DFT results

r²SCAN+rVV10 gives XA-type Fe2CoSi a magnetic moment of 1.30 μB per atom. Experiment gives it a saturation moment per atom of 1.22 μB (polycrystal, 5 K, SQUID magnetometry at 5 T).
r²SCAN predicts that the (11-20) surface of Hf2PbC (P63/mmc) (6.7 Å film) has an E_surf of 1.98 J m-2.